Computed values

Crystal  Symmetry  System  Functional  Remark  Computed VBM–CBM gap [eV]  measured
PtSe2  -  sheet, +1% uniaxial strain in its plane, at right angles to a shortest lattice vector  GFN1-xTB (tight binding)  -  1.0  -
Pb₂SSe  -  ultrathin sheet, +4% uniaxial strain along the shortest lattice vector, other dimensions fixed  HSEsol  -  1.6  -
YScO₃ (yttrium scandate)  P3m1  -  mBJ  -  4.8  YScO3 (amorphous): band gap 6.0 eV (film)
InPd₂Sb  P2₁  at the lattice parameters of Ni₂InSb  r²SCAN  -  0.0  -
AlIn₃O₆  R3  ordered, space group R3, 50% unlike pairs  LDA  -  1.6  -
AlN₂Sc  P4/mmm  -  revPBE  -  0.8  -
monoclinic silver monoxide  -  +0.8% (001) biaxial strain  HSE06@PBE  doubtful: the step to a band edge, which was taken from another method's bands, may not hold here  0.6  unstrained AgO (P21/c): band gap 1.1 eV (upper end of a quoted experimental range)
Ge₁₁Si  Cm  -  RPBE  -  0.0  -